Calculated properties

α-strontium monoaluminate, (010) biaxial strain, ε = -0.5%; TM; optical transition energy (median) 10.65 eV
CuIn2PSe2 [I-4m2]; PBEsol; theoretical band gap 0.00 eV
LaInH6 [R-3m]; MACE-MPA-0 (machine-learned potential) (remark: doubtful: the cell is unstable against strain in DFT); c44 21.09 GPa; Poisson's ratio νH in the Hill approximation 0.291; isotropic aggregate VP 4.325 km s⁻¹; transverse elastic wave velocity in the polycrystal 2.350 km s⁻¹; θD from elastic constants 354.1 K
Cu2Te (dicopper telluride) [C2/m]; rVV10; E_form 0.00 eV atom⁻¹ [experiment: Cu2Te (phase not stated): formation enthalpy = -10 kcal/mol, or -0.145 eV/atom (298 K)]
Zr3Pt2S7Se3 [P3m1]; rev-vdW-DF2; E_form -1.13 eV atom⁻¹
NpSi2 (neptunium disilicide) [C2/c]; MACE-MPA-0 (machine-learned potential); E_form -0.28 eV atom⁻¹
2H-tantalum disulphide [P63/mmc]; r²SCAN+D3(BJ); DOS within ~0.4 eV of EF 0.603 states/eV per atom; relative total energy (Fmm2 phase taken as zero) -3.29 meV/atom
Fe2NiZnN [P4/mmm]; SOGGA; compression modulus 203 GPa
Sr2IrRhZn4 [Amm2]; PBEsol; DOS within ~0.2 eV of EF 0.518 states/eV per atom
C3H9Br2ISe [C2/c]; PBEsol; one-third of the trace of the high-frequency dielectric tensor 3.287; orientationally averaged refractive index in the long-wavelength limit 1.813
TiCl3 (titanous chloride), nanosheet, uniaxial strain of +4% parallel to the shortest primitive vector, no Poisson relaxation; r2SCAN; theoretical band gap 0.53 eV
Mn3GeSn2 [P6/mmm], no spin; PBEsol+SOC (remark: doubtful: it includes the strain energy of another functional's geometry); energy referenced to the solution from a ferromagnetic initial guess 234.5 meV per Mn atom
In2Sn7 [P-31m]; r2SCAN; E_form 0.18 eV atom⁻¹
TaCoAgAl [F-43m]; MACE-MPA-0 (machine-learned potential); cell volume per atom 15.0 Å^3/atom
In7GaTe3Se5 [P3m1]; PBEsol0; theoretical lowest direct band-gap energy E_dir 1.180 eV
CaSnO3 [R-3]; HSE06 (remark: doubtful); hole effective mass (harmonic mean over directions) 2.174 mₑ
ordered Cd0.5Mg0.5S0.5Se0.5 [Pmm2]; TM (remark: doubtful: it includes the strain energy of another functional's geometry); E_form -0.97 eV atom⁻¹
MnNiF6 [R-3]; vdW-DF2; net magnetization 0.62 μB per atom [experiment: saturation moment per atom = 0.569 μB (LiSbF6 type, 4.2 K, magnetization vs 1/H)]
Li2PbGeS3Se [Cm], Cm site ordering, fraction of unlike pairs = 50%; r2SCAN; cell volume per atom 21.7 Å^3/atom
CuGeF6 [P-1]; WC; net magnetization 0.12 μB per atom
USbAsO6, nanosheet, +1% in-plane biaxial strain; PBEsol (remark: doubtful); conduction band minimum below the vacuum level 4.19 eV
Cs3FeO4 [I4/mmm]; HSE06; cell volume per atom 23.4 Å^3/atom
Rh2O3(II)-type Fe2O3 [Pbcn], -0.75% biaxial strain in the (100) plane; rigid-ion Morse (force field); cell volume per atom 9.1 Å^3/atom [experiment: unstrained Fe2O3 (R-3c): volume = 10.06 Å³/atom (diffraction)]
SrSbAsO6 [P-31m]; r2SCAN; E_onset (α = 10 μm⁻¹) 4.406 eV; 589 nm reflectivity 9.314 %; real part of the complex refractive index at 589 nm 1.879; extinction coefficient k at 589 nm 0.000; real part of the complex refractive index at 193 nm 1.898; extinction coefficient k at 193 nm 0.353
Rb4PtAs2 [R-3m], at 4.5 GPa; PET-OMat-S (machine-learned potential); cell volume per atom 33.7 Å^3/atom
Na2ScInCl6 [R3]; PBEsol; theoretical lowest direct band-gap energy E_dir 2.554 eV
PbHg3Te4 [I-42m]; PBEsol; E_form -0.10 eV atom⁻¹
Ga2GeTe4 [I-4m2]; PET-OMAD-S (machine-learned potential); cell volume per atom 26.6 Å^3/atom
CmS2 [Fm-3m]; LDA; DOS within ~0.2 eV of EF 0.391 states/eV per atom; avg. Fermi velocity vF 4.457 10⁵ m/s; degree of spin polarisation around EF 88.23 %; largest atomic spin magnetic moment 6.200 μ_B
V4ZrC4 [I4/m]; r2SCAN; E_form -0.69 eV atom⁻¹
NaMgAsO4 [I-4]; r2SCAN; cell volume per atom 15.1 Å^3/atom
α-sodium monouranate, under +1.5% shear between [100] and [010]; PBEsol; strain energy 0.272 meV/atom; shear stress σs 0.413 GPa